First-principles data

| formula | symmetry | case | method | remark | result | experiment |
|---|---|---|---|---|---|---|
| L12 HfIr$_{3}$ | - | - | r²SCAN | doubtful: it includes the strain energy of another functional's geometry | formation energy -0.88 eV/atom | - |
| stishovite (SiO$_{2}$) | - | (1 0 0) surface, 10.5 Å film | vdW-DF-cx | - | electron affinity 3.97 eV | SiO2 (phase not stated): electron affinity = 0.9 eV |
| NbW3Se8 | Pmm2 | - | PBE+D3(BJ) | - | lattice constant a 3.315 Å; lattice constant b 12.63 Å; lattice constant c 5.742 Å | - |
| rhombohedral CrCl$_{3}$ | - | nanosheet, 2 layers | optB88-vdW | - | magnetic moment 0.75 μB/atom | - |
| orthorhombic HInO$_{2}$ | Pmn2$_{1}$, No. 31 | - | r²SCAN | - | volume 10.0 Å³/atom | volume = 9.80 Å³/atom (diffraction) |
| orthorhombic MgCO$_{3}$ | Pnma, No. 62 | (1 1 0) surface, 9.4 Å film | GGA-PBE | - | mean distance to the nearest neighbour 1.440 Å; distance between the film's outermost nuclei 9.098 Å; shortest distance between two atoms 1.259 Å | - |
| monoclinic Ti$_{5}$Ni$_{3}$Si$_{8}$ | Pm, No. 6 | - | MACE-MPA-0 (machine-learned potential) | - | formation energy -0.57 eV/atom | - |
| GeCrTe$_{3}$ | - | Fe$_\text{Cr}$ center in a sheet, 1 in 6 | HSE | - | net spin moment of the cell 16 μB; largest spin moment on one atom 3.336 μB | - |